Formula	Space group	System	Functional	Remark	Result	experiment
ordered NiGe0.5Si0.5	No. 26	-3% (001) biaxial strain	DFT (PBEsol)	-	density of states at the Fermi level 0.261 states/eV per atom; elastic strain energy 13.74 meV per atom; average in-plane stress (σ_xx + σ_yy)/2 (tensile > 0) -6.082 GPa	-
ordered Si0.5Sn0.5	No. 225	-	DFT (PBEsol)	doubtful: the k-mesh, or the interpolation on it, may be too coarse	D(E) averaged from about 0.2 eV below to about 0.2 eV above E_F 0.523 states/eV per atom; mean magnitude of the group velocity on the Fermi surface 12.95 10⁵ m/s	-
ordered Mg0.2Zn0.8S	No. 160	+0.5% (0001) biaxial strain	DFT (PBE)	-	volume 20.9 Å³/atom	-
W2TiGeSi5	No. 107	+2% (001) biaxial strain	r²SCAN+rVV10	-	D(E) averaged from about 0.2 eV below to about 0.2 eV above E_F 0.234 states/eV per atom	-
Hf3W3Zr2C4	P3m1	-	SCAN	-	calculated VBM–CBM gap 0.00 eV	-
TiCrSb	No. 189	-	PET-OMat-S (machine-learned potential)	-	ΔH_f -0.10 eV/atom	-
La2HfN2Te2	P-6m2	-	DFT (r2SCAN)	-	ΔH_f -1.21 eV/atom	-
NaScAl4	No. 6	-	PET-MAD-S 1.6 (machine-learned potential)	-	ΔH_f -0.02 eV/atom	-
ScY2AlO6	No. 8	-	MACE-MPA-0 (machine-learned potential)	-	ΔH_f -3.41 eV/atom	-
α-silicon nitride	No. 159	+2.4% (0001) biaxial strain	vdW-DF-cx	-	electron effective mass 0.73 m₀	Si3N4 (amorphous): electron mass = 0.5 m_e (film, approximate value)
zinc blende indium phosphide	No. 216	uniaxial strain ∥ [110]: -2.25%	rVV10	-	minimum optical phonon frequency ω_min at the Γ point (imaginary modes negative) 287.7 cm⁻¹	-
Pb4GeSn3	P2	-	DFT (r2SCAN)	-	D(E) averaged from about 0.2 eV below to about 0.2 eV above E_F 0.165 states/eV per atom	-
BaAl4	No. 139	pressure: 2 GPa	DFT (LDA)	-	D(E) averaged from about 0.2 eV below to about 0.2 eV above E_F 0.268 states/eV per atom	-
ordered AlP0.5Sb0.5	No. 115	sheared by +2.4% between the [110] and [001] axes	HSE06@PBE	-	calculated VBM–CBM gap 1.20 eV	-
GeO2	I4/m	-	PBE+D3	doubtful: it includes the strain energy of another functional's geometry	ΔH_f -1.64 eV/atom	GeO2 (amorphous): formation enthalpy = -128.4 kcal/mol (298 K)
germanium-IV	-	+1.5% (110) biaxial strain	DFT (r2SCAN)	-	volume 21.6 Å³/atom	unstrained Ge (Fd-3m): volume = 22.63 Å³/atom (diffraction)
Sc2InAl3Cu3O12	No. 8	-	LAK	doubtful: it includes the strain energy of another functional's geometry	ΔH_f -2.53 eV/atom	-
MgGePBi	R3m	at 8 GPa	DFT (r2SCAN)	-	mean magnitude of the group velocity on the Fermi surface 9.760 10⁵ m/s	-
PtSSe	No. 186	-	PBE+D3(BJ)	-	volume 18.7 Å³/atom	-
Pb2TiNbO6	No. 123	uniaxial strain ∥ [110]: -1.5%	DFT (PBEsol)	-	volume 12.6 Å³/atom	-
In8N5Sb3	No. 6	-	DFT (PBE)	-	ΔH_f 0.28 eV/atom	-
TaCo6In	No. 194	-	DFT (PBE)	-	ΔH_f 0.06 eV/atom	-
WMoReS6	-	two-dimensional (2D) nanosheet, uniaxial strain ε_yy = +1.2%, y in-plane and ⊥ shortest lattice vector	DFT (PBEsol)	-	D(E) averaged from about 0.2 eV below to about 0.2 eV above E_F 0.480 states/eV per atom; elastic strain energy 1.053 meV per atom; uniaxial stress as force per unit width (positive for tension) 1.139 N/m	-
HfSiO4 (hafnium silicate)	No. 187	-1% (10-10) biaxial strain	DFT (PBEsol)	-	minimum optical phonon frequency ω_min at the Γ point (imaginary modes negative) -53.31 cm⁻¹; ε_∞ (isotropic average) 2.263; directionally averaged long-wavelength refractive index 1.504	unstrained HfSiO4 (phase not stated): electronic permittivity = 3.8